Calculated properties

When Cr3SnN (space group R-3m, rhombohedral) is calculated with DFT (LDA), the net magnetic moment μ is 0.00 μB per atom.

We ran DFT (PBEsol) on Fe2InO4 (space group R-3m) (+3% biaxial strain in the (0001) plane, other dimensions held) and found that its net magnetic moment μ is 1.29 μB per atom.

We ran PBE+U on CaNiSnO4 (space group Pnma, orthorhombic) and found that its net magnetic moment μ is 0.29 μB per atom.

We ran PBE+U on MgAg2VF7 (space group Imma, orthorhombic) and found that its net magnetic moment μ is 0.00 μB per atom.

When α-MnTe (space group P63/mmc) (-3% uniaxial strain along [0001]) is calculated with DFT (PBE), the net magnetic moment μ is 0.00 μB per atom.

We ran DFT (PBE) on Ba2MnS3 (space group P-6) (on the lattice of Ba2CuS3) and found that its net magnetic moment μ is 0.83 μB per atom.

We ran DFT (r2SCAN) on LiCoOsO4 (space group P4122, tetragonal) and found that its net magnetic moment μ is 0.44 μB per atom.

We ran DFT (PBE) on Fe2NiAu3 (space group Fd-3m, cubic) and found that its net magnetic moment μ is 1.04 μB per atom.

When WFeCu2Sb2 (space group P4mm, tetragonal) (+1.5% uniaxial strain along [110]) is calculated with DFT (PBE), the net magnetic moment μ is 0.00 μB per atom.

When MoNiSi (space group F-43m, cubic) is calculated with DFT (PBEsol), the net magnetic moment μ is 0.44 μB per atom.

We ran DFT (LDA) on NbWCo6 (space group P-6m2, hexagonal) (spins alternating (0001) planes) and found that its net magnetic moment μ is 0.00 μB per atom.

When MnCo3 (space group R-3m, rhombohedral) (-1% biaxial strain in the (0001) plane) is calculated with DFT (PBEsol), the net magnetic moment μ is 1.96 μB per atom. Experimentally, unstrained Co0.75Mn0.25 (alloy, Fm-3m) has a saturation moment per atom of 0.5 μB (magnetisation).

We ran DFT (r2SCAN) on FeVO4 (space group Cmcm) (+2.25% shear strain between [001] and [010]) (remark: not the ground state) and found that its net magnetic moment μ is 0.83 μB per atom.

When Mn2SbPSe6 (space group R3, rhombohedral) (-1.2% biaxial strain in the (0001) plane) is calculated with rVV10, the net magnetic moment μ is 0.80 μB per atom.

When La2MnAlO6 (space group P4/mmm) is calculated with SCAN, the net magnetic moment μ is 0.40 μB per atom.

When MnFePt6 (space group P4/mmm, tetragonal) is calculated with vdW-DF, the net magnetic moment μ is 1.07 μB per atom.

When Ba2HgFeS4 (space group P4/mmm, tetragonal) (+1% biaxial strain in the (110) plane) is calculated with HSEsol, the net magnetic moment μ is 0.46 μB per atom.

When Li4NiTeO6 (space group C2, monoclinic) is calculated with DFT (r2SCAN), the net magnetic moment μ is 0.17 μB per atom.

We ran DFT (PBE) on FeCoPdCu (space group Pmmm) and found that its net magnetic moment μ is 1.24 μB per atom.

We ran HSEsol on MnPS3 (space group C2/m, monoclinic) (remark: not the ground state) and found that its net magnetic moment μ is 1.00 μB per atom.

When VRu2TaO8 (space group Cmm2, orthorhombic) (on the lattice of VNb2TaO8) is calculated with LAK, the net magnetic moment μ is 0.17 μB per atom.

When L12 FePt3 (space group Pm-3m, cubic) is calculated with DFT (LDA) (remark: not the ground state), the net magnetic moment μ is 0.98 μB per atom. As measured, FePt3 (disordered fcc, Fm-3m) has a saturation moment per atom of 1 μB (disordered by cold working, low temperature).

When Ba4TiV2O10 (space group I4/mmm, tetragonal) is calculated with DFT (r2SCAN), the net magnetic moment μ is 0.12 μB per atom.

When Eu3Co6Ga2 (space group Im-3m) is calculated with PBE+U, the net magnetic moment μ is 1.34 μB per atom.

When VNb2TaO8 (space group Cmm2, orthorhombic) (-1.5% biaxial strain in the (001) plane, other dimensions held) is calculated with DFT (r2SCAN), the net magnetic moment μ is 0.33 μB per atom.

We ran DFT (PBE) on KFe2Se3 (space group Cmcm, orthorhombic) (remark: doubtful) and found that its net magnetic moment μ is 0.97 μB per atom.

We ran DFT (PBEsol) on CdMnSeTe (space group R3m, rhombohedral) (+1% uniaxial strain along [0001]) (remark: not the ground state) and found that its net magnetic moment μ is 1.25 μB per atom.

When Pb2FeNbO6 (space group P4/mmm, tetragonal) is calculated with DFT (PBE), the net magnetic moment μ is 0.43 μB per atom.

We ran PBE+U on MnSeO4 (space group Cmcm) (remark: not the ground state) and found that its net magnetic moment μ is 0.83 μB per atom.

We ran DFT (r2SCAN) on CdCoMn4O8 (space group F-43m, cubic) and found that its net magnetic moment μ is 0.93 μB per atom.

We ran DFT (PBEsol) on NdFeO3 (space group Pm-3m, cubic) (at 20 GPa) (remark: not the ground state) and found that its net magnetic moment μ is 1.14 μB per atom.

When Ge2VSbTe5 (space group P3m1, trigonal) is calculated with HSE03, the net magnetic moment μ is 0.23 μB per atom.